DFT results

At the DFT-LDA level, Sc3Co [Cmcm] shows a volume per atom of 18.6 Å³ per atom. According to r2SCAN+U, CdFeO3 [Pnma] has a volume per atom of 10.6 Å³ per atom. According to GGA-PBE, Mg7Si2Te3 [Imm2] has a volume per atom of 28.3 Å³ per atom. At the r2SCANh level, trigonal SrZn2P2 [P-3m1, trigonal] shows a volume per atom of 20.5 Å³ per atom. According to r2SCAN+rVV10, orthorhombic KCuHfSe3 [Cmcm, orthorhombic] has a volume per atom of 23.4 Å³ per atom. According to r²SCAN, cubic K3Ag [Fm-3m, cubic] has a volume per atom of 44.4 Å³ per atom. Measurements on Li2WO4 (C2/c) find a volume of 10.36 Å³/atom (diffraction). According to HSE, lithium tungstate-IV [C2/c, monoclinic] has a volume per atom of 10.1 Å³ per atom. According to r²SCAN, rhombohedral Fe2Co2Al [R-3m, rhombohedral] has a volume per atom of 11.6 Å³ per atom. At the r²SCAN level, RuVO4 [Cmmm] shows a volume per atom of 10.1 Å³ per atom. At the HSEsol level, cubic Cs2PbF6 [Fm-3m, cubic] shows a volume per atom of 21.8 Å³ per atom. At the r²SCAN level, trigonal Li3Nd2LuSe2S4 [P-3m1, trigonal] shows a volume per atom of 22.2 Å³ per atom. According to r2SCAN+rVV10, K2NaAs [P63/mmc] has a volume per atom of 31.6 Å³ per atom. According to r²SCAN, tetragonal NaPrTiO4 [P4/nmm, tetragonal] has a volume per atom of 13.0 Å³ per atom. At the r²SCAN level, rhombohedral SrPbLuSbO6 [R3, rhombohedral] shows a volume per atom of 13.9 Å³ per atom. At the r2SCAN+U level, orthorhombic BaMgCo4O7 [Imm2, orthorhombic] shows a volume per atom of 12.5 Å³ per atom. At the HSE06+D3 level, monoclinic IrTaTe4 [C2/m, monoclinic] shows a volume per atom of 24.4 Å³ per atom.